First-principles data

* Na3Cr4O12 in R3: r2SCAN largest atomic magnetic moment 2.28 Bohr magnetons, μ_0M 0.00 T, energy of the lowest non-ferromagnetic order relative to the ferromagnetic state -3 meV per magnetic atom
* As2 Ba1 Mn2 in #139: r2SCAN largest atomic magnetic moment 3.94 Bohr magnetons, μ_0M 0.00 T, energy of the lowest non-ferromagnetic order relative to the ferromagnetic state -441.2 meV per magnetic atom; vs expt.: ordered moment 3.9 μB (ThCr2Si2 type, for Mn)
* Cs3(OH)3·2H2O in Pm: r2SCAN+rVV10 E_form -1.36 eV atom⁻¹
* Be2AlSbO6 in C2: HSE06 calculated band gap 5.22 eV
* As2 Be2 Li1 Na1 in #164: r2SCAN net magnetization 0.00 μB per atom
* MnFe2P6 in P2/m: PBE E_form -0.53 eV atom⁻¹
* Ag2 K1 S4 V1 in #82, nonmagnetic calculation: r2SCAN+rVV10 E_form -0.70 eV atom⁻¹
* Cl13 Cs3 Si1 Sn3 in #6: HSEsol calculated minimum vertical gap between the valence and conduction bands 3.12 eV, calculated band gap in the presence of spin-orbit coupling 3.03 eV, crystallographic density D_x 2.83 g/cm³, energy relative to the most stable decomposition products 19 meV/atom
* MgPt(CN)2 in Immm: r2SCAN crystallographic density D_x 5.53 g/cm³, energy relative to the most stable decomposition products 265 meV/atom, cohesive energy (E_coh) 5.60 eV atom⁻¹, DOS at E_F 0.09 per eV per atom
* Al1 Be2 F1 O7 Si2 in #149: r2SCAN mean atomic volume 9.4 A^3/atom
* H3 Pm1 in #225: r2SCAN E_form -0.63 eV atom⁻¹
* B4 Co3 Gd1 Ni1 in #31: r2SCAN net magnetization 0.00 μB per atom
* B1 H1 O3 Si1 in #146: r2SCAN net magnetization 0.00 μB per atom
* F4 Pd1 in #109: r2SCAN crystallographic density D_x 4.80 g/cm³, cohesive energy (E_coh) 2.89 eV atom⁻¹
* Co2 Lu1 Si2 in #139: PBE net magnetization 0.00 μB per atom
* kotulskite (PdTe) in #194, compare: mixture: BEEF-vdW against the same mixture BEEF-vdW decomposition energy ΔE_d (compound minus competing-phase mixture) 9 meV/atom